First-principles data

Q: What does MACE-MPA-0 (machine-learned potential) give for Y2ScInN4 [R3m] (at 4 GPa)?
A: The volume per atom is 13.2 Å3/atom.

Task: estimate the r2SCAN result for WC-type TaN (P = 12 GPa).
Answer: volume per atom 10.5 Å3/atom
Experimentally, TaN (P-6m2) at ambient pressure has a volume of 10.78 Å³/atom (diffraction).